Within PBEsol, carbon substituting for nitrogen (next to 1 Si) in zinc silicon nitride (ZnSiN2) in R3m (with 7.14% carbon and -1.2% equibiaxial strain parallel to (0001) in the ordered crystal's frame) is found to have a total spin magnetic moment of the cell of 0.907 μB and a largest atomic spin magnetic moment of 0.180 μB. The (010) surface plane of ordered W0.6Mo0.4 in Fmmm (thickness t = 4.5 Å) was studied in optB88-vdW, where its electronic density of states near the Fermi level (within about 0.2 eV) equals 0.924 states/eV per atom. Within PBEsol, Al2GaAs3 in Imm2 is found to have an average volume per atom of 23.0 Å^3/atom. Within HSEsol, a 2D form of Bi2OS2 in P4/nmm (2 ML) is found to have a theoretical bandgap energy of 0.88 eV. As measured, Bi2OS2 (P4/nmm) has an optical gap of 0.99 eV (from a Tauc plot that assumes a direct transition, at an unstated temperature, by diffuse reflectance, on a powder). A neutral niobium vacancy (6-fold site) in Ta2NbN3 in P3 (36-site supercell) was studied in r2SCAN, where its mean outward relaxation of the nearest neighbours around the defect equals 0.056 angstrom and its maximum change in position of a host atom equals 0.109 angstrom. The (100) surface plane of BaCu2As2 in I4/mmm (thickness t = 8.4 Å) was studied in PBEsol, where its γ_surf equals 0.73 J/m^2. Within r2SCAN, the (11-20) surface plane of RbScO2 in P6_3/mmc (thickness t = 6.6 Å) is found to have an electron affinity (EA) of 0.60 eV. Within GW (G0W0@PBEsol), rock-salt PbSe in Fm-3m is found to have a theoretical bandgap energy of 0.72 eV. When it is measured, the band gap is 0.27 eV (cubic, 300 K). The (100) surface of InAlN2 in Pna21 (14.4 Å film) was studied in PET-OMAD-S (machine-learned potential), where its γ_surf equals 1.73 J/m^2. A thin (10-10)-oriented layer of SnCu (~11 Å thick, outermost Sn replaced by Al) was studied in PBEsol, where its mean nearest-neighbour distance equals 2.521 angstrom, its thickness t measured between outermost atomic centres equals 8.081 angstrom and its substituent–host NN distance in the slab equals 2.449 angstrom. The (100) surface plane of TaPO5 in P4/nmm (thickness t = 6.5 Å) was studied in vdW-DF-cx, where its electron affinity (EA) equals 5.03 eV. beta-quartz germanium(IV) oxide in P6_222 was studied in PBE, where its average volume per atom equals 16.8 Å^3/atom. Experimentally, GeO2 (P42/mnm) has a volume of 9.22 Å³/atom (diffraction). Within PBE+D3, a 2D form of CeLaTe6 in Amm2 (number of layers: 1) is found to have an E_vac − EF of 4.77 eV. The (100) surface plane of bronze-phase titanium(IV) oxide (thickness t = 17.6 Å) was studied in PBEsol (remark: doubtful: it includes the strain energy of another functional's geometry), where its γ_surf equals 0.83 J/m^2. Measurements on TiO2 (rutile, P42/mnm) find a mean surface energy of 2.2 J/m² (surface enthalpy). Within PBE, the (010) surface of Ta2WMo3 in Amm2 (6.9 Å film) (remark: doubtful) is found to have an electronic density of states near the Fermi level (within about 0.2 eV) of 0.982 states/eV per atom. The (110) surface plane of FeCoNi2 in P4mm (thickness t = 5.2 Å) was studied in PET-OMat-S (machine-learned potential), where its γ_surf equals 2.47 J/m^2. Ga3Al3N3As2P in P31m was studied in r2SCAN+D4, where its electronic density of states near the Fermi level (within about 0.4 eV) equals 0.092 states/eV per atom. The (100) surface plane of SnPb2CGe2 in I-4m2 (thickness t = 4.2 Å) was studied in rev-vdW-DF2, where its E_vac − EF equals 4.28 eV. Within HSE06@PBE, a neutral H interstitial in CdSnMoO6 in P312 (27-atom cell) is found to have a theoretical max. energy gap near EF of 3.143 eV, a theoretical electronic gap between occupied and empty levels of 0.635 eV, a total spin magnetic moment of the cell of 0.984 μB and a largest atomic spin magnetic moment of 0.303 μB. The (100) surface of ZrTiN in Cmmm (10.4 Å film) was studied in PBEsol, where its γ_surf equals 2.18 J/m^2. Within HSE06@PBE, the (001) surface plane of indium monochloride (InCl) in Cmcm (thickness t = 11.3 Å) is found to have a theoretical bandgap energy of 2.35 eV. A thin (110)-oriented layer of PdNi (t_film ≈ 9 Å, surface ∥ parent {100}_cubic) was studied in WC, where its theoretical bandgap energy equals 0.00 eV. Within PBEsol, ordered GaAl0.5In0.5O3 in R3 is found to have a conduction-band effective mass of 0.25 mₑ. Within PET-OMAD-S (machine-learned potential), the (0001) surface plane of beta-trigermanium tetranitride (thickness t = 6.2 Å) is found to have a γ_surf of 2.04 J/m^2.